trigonal ordered ZnS₀.₅Se₀.₅ (P3m1), uniaxial strain ∥ [0001]: +1%; DFT-LDA; theoretical smallest direct gap 1.195 eV
Li6MgI8 (Fm-3m); PET-MAD-S 1.6 (machine-learned potential); average volume per atom 29 Å³ per atom
trigonal ordered ScIn₀.₅Ga₀.₅O₃ (P-3m1); MACE-MPA-0+D3(BJ) (machine-learned potential); lowest optical-branch frequency at the BZ center (negative for an imaginary mode) 46.33 1/cm
AlAs; PET-OMat-S (machine-learned potential) (remark: without LO-TO splitting); highest-frequency Γ mode without LO–TO splitting 347 1/cm; vs experiment: highest zone-centre phonon = 363 cm⁻¹ (zinc blende, Raman)
GeZnO2 (P4/nmm); rev-vdW-DF2; average volume per atom 15 Å³ per atom
SnZrSe₂Te₂, two-dimensional crystal; BLYP; electronic DOS in a window of about ±0.2 eV centered on the Fermi energy 0.341 states/eV per atom
monoclinic Ni₃Cu₃Sn₂ (Pm), uniaxial strain ∥ [100]: -3%; WC; electronic DOS in a window of about ±0.2 eV centered on the Fermi energy 0.491 states/eV per atom
Na2BiSbO6 (R3); MACE-MPA-0 (machine-learned potential); G_H 32.74 GPa; aggregate Young's modulus Y (VRH) 84.76 GPa; C11 169.7 GPa; C12 78.74 GPa; C13 26.04 GPa; C33 81.52 GPa
half-Heusler LaPtBi; RPBE+U; average volume per atom 29 Å³ per atom
In4AlP4As (Imm2); GGA-PBE; E_f -0.3 eV atom⁻¹
SrAg2As2 (P4/nmm); PET-OMat-S (machine-learned potential); lowest optical-branch frequency at the BZ center (negative for an imaginary mode) 39.80 1/cm
cubic ordered V₃Ge₀.₅Si₀.₅ (Pm-3), under uniaxial strain of +2.4% in the [001] direction, other dimensions fixed; GGA-PBE; electronic DOS in a window of about ±0.2 eV centered on the Fermi energy 1.406 states/eV per atom; uniaxial tensile stress (negative in compression) 6.218 GPa